Computed values

r²SCAN+U+rVV10 run on Ni2Bi2O5 in No. 2 finished: V/N = 14 Å3/atom
r²SCAN+rVV10 run on Ba2Sb in No. 14 finished: E_f = -1.1 eV atom⁻¹
r²SCAN run on BeH5B(213) in No. 24 finished: surface energy per unit area = 0.3 J/m^2
r²SCAN+rVV10 run on InSbTe in No. 166 finished: elastic shear modulus = 14 GPa, Young's modulus E = 34 GPa
r²SCAN run on InAuZn2O4 in No. 187 finished: B_0 = 145 GPa
r²SCAN run on InCsO2 in No. 122 finished: elastic shear modulus = 17.8 GPa, Young's modulus E = 47.7 GPa
r²SCAN run on ScMnMg3N4 in No. 12 finished: V/N = 12 Å3/atom
HSEsol run on Tl2Nb3Br9 in C2/m finished: E_f = -1.0 eV atom⁻¹
r²SCAN+U run on La2Ti2O3Te2 in I4/mmm finished: ρ_calc = 6.17 g/cc
r²SCAN run on CoSr2Se4 in No. 57 finished: E_f = -1.3 eV atom⁻¹
PBEsol run on Ti4Cr2AlC5 in P63/mmc (remark: the magnetic order is undecided) finished: maximum magnetic moment on an individual atom = 0.64 Bohr magnetons, magnetisation μ_0M = 0.00 T, magnitude of the spin polarisation of the Fermi-level density of states = 0.00 %, min(E_non-FM) − E_FM = -3 meV per magnetic atom
G0W0 from HSE06 run on CuCdO2 in P2/c, start: HSE06 finished: HSE06+G0W0 band gap = 1.34 eV, smallest direct QP gap between same-spin bands from one-shot GW on HSE06 = 1.38 eV, spin splitting of the conduction band edge (HSE06+G0W0) = 0.04 eV, VBM spin splitting (G0W0, HSE06 starting point) = 0.32 eV
r²SCAN+rVV10 run on ruthenium(VI) oxide (RuO3) in No. 36 finished: magnetic moment = 0.0 μB/atom
r²SCAN run on Mo7Si3 in No. 65 finished: ρ_calc = 8.69 g/cc, ΔE vs. competing phases = 122 meV atom⁻¹, cohesive energy E_c = 5.58 eV atom⁻¹, electronic DOS g(E_F) = 0.53 per eV per atom
r²SCAN+DMFT at 600 K, paramagnetic run on Nb3Mg5O12 in No. 161, double counting: following, bands: r2scan, kelvin: 600 finished: E_g (DMFT, paramagnetic) = 0.0 eV, DMFT mass enhancement 1/Z = 1.35, Sommerfeld coefficient γ per formula unit from DMFT = 29.8 mJ/(mol K²), largest long-lived local moment along one axis in paramagnetic DMFT = 0.27 Bohr magnetons, highest DMFT-calculated instantaneous local moment along the quantization axis = 1.38 Bohr magnetons
r²SCAN run on TiMnCa2Sr2Ge2O12 in No. 1 finished: V/N = 11 Å3/atom
r²SCAN run on TiP-type HfAs finished: magnetic moment = 0.0 μB/atom
r²SCAN run on AlCaGe3 in No. 164 finished: E_f = -0.4 eV atom⁻¹
r²SCAN+rVV10 run on Nb2Zn2Te5 in No. 1 finished: maximum magnetic moment on an individual atom = 1.10 Bohr magnetons, magnetisation μ_0M = 0.00 T, magnitude of the spin polarisation of the Fermi-level density of states = 0.00 %, min(E_non-FM) − E_FM = -24 meV per magnetic atom
r²SCAN+U run on ThScMnO5 in No. 12 finished: maximum magnetic moment on an individual atom = 3.31 Bohr magnetons, magnetisation μ_0M = 0.00 T, min(E_non-FM) − E_FM = -51 meV per magnetic atom
r²SCANh run on diboron trioxide (B2O3) in No. 145 finished: V/N = 7 Å3/atom [lab value: B2O3 (P3121): volume = 9.05 Å³/atom (diffraction)]
r²SCAN run on Re10W2C7(0001) in No. 194 finished: surface energy per unit area = 3.7 J/m^2
r²SCAN run on Pd2BaSi2 in No. 139 finished: E_f = -0.7 eV atom⁻¹
r²SCAN+U run on Cs3FeI3Br2F in Pc finished: V/N = 41 Å3/atom
r²SCAN run on BeGeO3 in No. 63 finished: calculated electronic band gap = 3.5 eV
r²SCAN+U+rVV10 run on Cu7Ni2H6Si12CO38 in No. 2 finished: V/N = 11 Å3/atom
r²SCAN+U run on InAl2GeO6 in R-3 finished: ρ_calc = 4.85 g/cc
r²SCAN run on Nb3YO6 in No. 182 finished: E_f = -3.0 eV atom⁻¹
r²SCAN run on B4C in Cm finished: V/N = 7 Å3/atom
r²SCAN run on Zr2SiN4 in No. 11 finished: magnetic moment = 0.0 μB/atom
r²SCAN run on Co4Fe6LuSi2 in No. 71 finished: magnetic moment = 1.7 μB/atom
r²SCAN run on Ta2ReSi in P42/nbc, (111) surface finished: surface energy per unit area = 2.7 J/m^2